Simulation summary

At the PBEsol level, NaLiZnTe2 (P3m1) (-1.5% biaxial strain in the (0001) plane) shows a V/N of 25.0 Å3/atom.
At the r2SCAN+D3(BJ) level, CuC2N3 (Cmcm) shows a V/N of 12.7 Å3/atom.
According to SevenNet-0 (machine-learned potential), InB5P3As3 (Cm, #8) has a formation energy of -0.08 eV/atom.
According to optB86b-vdW, tetragonal CHN (at 4 GPa) has an electron effective mass m* of 1.09 mₑ.
At the PBEsol+DMFT level, SmCo2P2 (I4/mmm) (+0.8% uniaxial strain along [001]) shows a largest long-lived d-shell local moment in the paramagnetic state of 0.376 Bohr magnetons, a largest instantaneous d-shell magnetic moment of 1.391 Bohr magnetons and a quasiparticle mass renormalization of 1.694.
According to BEEF-vdW, Rh4Co5Ni (P-6m2) (+1% uniaxial strain along [11-20]) has a total magnetic moment per atom of 1.07 Bohr magnetons per atom.
According to LAK, InMn2Rh3 (P4/mmm, #123) (-0.8% uniaxial strain along [001]) has a V/N of 15.7 Å3/atom.
According to optPBE-vdW, FeGa6Ge2 (P-62m) has a V/N of 17.6 Å3/atom.
At the EAM (force field) level, FePt6Ag (P4/mmm, #123) (remark: without LO-TO splitting) shows a highest Γ-point phonon frequency of 199 cm⁻¹.
At the HSE06 level, ThSi2-type BaGe2 shows a density of states within about 0.2 eV of the Fermi energy of 0.270 states/eV per atom.
At the HSE06 level, Co3P (I-4, #82) (on the lattice of Mn3P) shows a total magnetic moment per atom of 1.02 Bohr magnetons per atom.
According to LDA, Sn2Pt3S5Se5 (P3m1, #156) (remark: doubtful: it includes the strain energy of another functional's geometry) has a formation energy of -0.43 eV/atom.
According to PBEsol, YN2 (Fm-3m, #225) has a density of states within about 0.2 eV of the Fermi energy of 1.176 states/eV per atom and a ⟨vF⟩ of 3.719 10⁵ m/s.
According to r²SCAN, SrSnO3 (Imma, #74) (-2% biaxial strain in the (100) plane) has a V/N of 13.0 Å3/atom. Experimentally, unstrained SrSnO3 (Pnma) has a volume of 13.13 Å³/atom (diffraction).
At the r²SCAN level, D019 MoCo3 shows a total magnetic moment per atom of 0.38 Bohr magnetons per atom.
At the LDA level, Mg6Pd2AlGa (Pmm2, #25) shows a density of states within about 0.2 eV of the Fermi energy of 0.364 states/eV per atom.